First-principles data

## Sn2Si3Ge5C10 (space group C2)
r²SCAN results
E_f: 0.3 eV/atom

## fluorite-type platinum dialuminide
GGA-PBEsol results
N(E) within ~0.4 eV of E_F: 0.395 states/eV per atom

## WMoS2Se2 (space group Cm), two-dimensional crystal, number of layers: 1
PBE+D3(BJ) results
ionization energy: 5.4 eV

## Bi2Sb2Se3Te3 (space group Cm)
RPBE+D3 results
remark: doubtful: it includes the strain energy of another functional's geometry
E_f: -0.2 eV/atom

## corundum-type gallium oxide, (0001) face, t_film = 13.4 Å
DFT-LDA results
remark: doubtful: it includes the strain energy of another functional's geometry
specific surface energy: 1.3 J m-2

## LiMgAs (space group F-43m), (110) face, t_film = 6.6 Å
GGA-PBE results
ionization energy: 4.6 eV

## Sb2Ge3O9 (space group P63/m)
DFT-LDA results
hole effective mass m_h* harmonically averaged over directions: 1.415 m_e

## PbSnS2 (space group Amm2), (010) surface, 10.3 Å film
HSE06@PBE results
theoretical band-gap energy: 1.5 eV
observed: bulk PbSnS2 (Pnma): optical gap = 1.05 eV

## chalcopyrite cadmium germanium phosphide, (110) face, t_film = 8.1 Å
GGA-PBEsol results
conduction band minimum below the vacuum level: 4.5 eV
observed: CdGeP2 (chalcopyrite, I-42d): electron affinity = 3.98 eV

## Ni2MnGa (space group I4/mmm)
GGA-PBE results
V/N: 12 Å³ per atom

## B2 iron rhodium (space group Pm-3m), (110) face, t_film = 10.6 Å
optB88-vdW results
N(E) within ~0.2 eV of E_F: 0.888 states/eV per atom
spin polarization ratio near the Fermi energy: -67.98 %
largest local spin magnetic moment μ_spin: 3.277 μB

## α-germanium selenide, two-dimensional crystal, 3-layer
GGA-PBE results
theoretical band-gap energy: 1.0 eV
observed: GeSe (Pnma): band gap = 1.26 eV (nanostructure, 4 layers, diffuse reflectance)

## PbSnSSe (space group R3m), (11-20) surface, 10.5 Å film
GGA-PBEsol results
ionization energy: 4.3 eV

## Ti5Nb (space group P6/mmm), Hf(Ti) (14-fold site), substituted fraction x = 1/30
r²SCAN results
N(E) within ~0.4 eV of E_F: 1.138 states/eV per atom

## B3AlP4 (space group P-4m2), Se(P) (next to 4 B), x_Se = 6.25%
rev-vdW-DF2 results
theoretical width of the largest electronic gap close to E_F: 0.232 eV
theoretical highest occupied to lowest unoccupied eigenvalue gap: 0.000 eV

## AlBNP (space group P-6m2), V(P)×, biaxially strained by +1.5% in the (0001) plane (ordered-cell indices), supercell of 48 atoms
HSE results
theoretical width of the largest electronic gap close to E_F: 1.346 eV
theoretical highest occupied to lowest unoccupied eigenvalue gap: 1.346 eV
net spin magnetic moment per cell: 1 μB
largest local spin magnetic moment μ_spin: 0.395 μB